First-principles data

Q: What does r²SCAN+D3(BJ) give for GaAlTi4O2 [P-3m1, no. 164] (SL with (m, n) = (2, 2))?
A: The energy of formation is -1.6 eV per atom.

Q: What does r2SCAN give for AgCuTh2AsPO2 [Pm, no. 6] (SL with (m, n) = (2, 2))?
A: The volume is 17 Å³ per atom.

Task: estimate the PBEsol result for Au2Ti [I4/mmm, no. 139].
Answer: volume 17 Å³ per atom
Measurements on Au2Ti (I4/mmm) find a volume of 16.74 Å³/atom (diffraction).

Q: What does HISS give for Co3PtZr2Ge4 [P-4m2, no. 115]?
A: The theoretical band gap is 0.0 eV.

Q: What does r2SCAN give for Ir2TaYSb2 [Pmn2_1, no. 31]?
A: The energy of formation is -0.9 eV per atom.

Q: What does PET-OMat-S (machine-learned potential) give for Zn4S2TeSe [I-4, no. 82] (SL with (m, n) = (1, 1))?
A: The elastic Debye temperature is 282.0 K.

Task: estimate the PET-OMat-S (machine-learned potential) result for VSiO2 [R-3m, no. 166] (remark: doubtful: it relaxed to a cell whose proportions differ from the given one's by over 8%).
Answer: elastic constant C11 109.3 GPa, elastic constant C12 100.6 GPa, elastic constant C13 126.0 GPa, elastic constant C33 414.6 GPa, elastic constant C44 113.7 GPa and highest zone-centre vibration of the computed cell 543.8 cm⁻¹

Q: What does PBEsol give for PdPtCo2Si2 [P-4m2, no. 115]?
A: The density of states within about 0.4 eV of the Fermi level is 0.644 states/eV per atom.